DFT results

antimonselite (Sb2Se3) by sX-LDA → calculated E_g^dir 1.190 eV [measured: smallest direct gap 1.22 eV]
intermetallic CrIr3 [P2/m] by optB88-vdW (remark: not the ground state; doubtful: it includes the strain energy of another functional's geometry) → heat of formation -0.12 eV/atom
stannite Cu2ZnGeSe4, -3.6% uniaxial strain along [100], other dimensions held by DFT (PBEsol) → strain energy 8.347 meV per atom, uniaxial stress σ (positive in tension) -3.546 GPa
intermetallic Ti2Ru4IrAl3 [P4mm] by DFT (PBEsol) → wavenumber of the lowest-lying optical phonon at the Brillouin zone centre (negative if imaginary) 70.56 cm^-1, phonon-limited basal-plane resistivity at 300 K 13.27 uOhm cm, phonon-limited resistivity along the c axis at 300 K 21.84 uOhm cm, dimensionless electron–phonon coupling λ_el-ph 0.332, 300 K electron mean free path 9.198 nm
magnesium arsenide MgAs2 [I4122] by PET-OMat-S+D3(BJ) (machine-learned potential) → average volume per atom 23.3 Å³ per atom
Ba2MgCdAu4Zn2 [C222] by optPBE-vdW → heat of formation -0.60 eV/atom
intermetallic ScPtRh2 [P4/mmm], at 10 GPa by PBEsol+DMFT → highest long-lived on-site d-electron moment in the paramagnetic (PM) phase 0.079 μ_B, instantaneous d-shell moment (maximum over sites) 1.225 μ_B, quasiparticle mass renormalization 1.096
platinum oxide PtO2 [P63mc], -1% biaxial strain in the (0001) plane by evGW@r2SCAN → calculated band gap 3.36 eV [measured: PtO2 (P-3m1): band gap 1.8 eV (nanostructure, quoted from Jin et al.)]